Computed values

PET-OMat-S (machine-learned potential) predicts that C2 N3 Nb4 Ta1 (P6̄m2, #187) has an arithmetic mean of the Voigt and Reuss shear moduli of 172.6 GPa, a Young's modulus (Voigt–Reuss–Hill average) of 433.0 GPa, a single-crystal elastic constant C11 of 514.1 GPa, a single-crystal elastic constant C12 of 167.8 GPa, a single-crystal elastic constant C13 of 152.2 GPa and a single-crystal elastic constant C33 of 688.0 GPa.

HSE06 predicts that Hf1 O8 Ti1 Zr2 (Pm, #6) (-1.5% (010) biaxial strain) has a computed direct band gap of 4.652 eV.

LAK predicts that Hf5TiN6 (C2/m) has a DOS within ~0.4 eV of EF of 0.318 states/eV per atom.

PBE gives AgInO₂ (silver indium oxide) (R3m, #160) a V/N of 15 Å³/atom. When AgInO2 (R-3m) is measured, the volume is 14.63 Å³/atom (diffraction).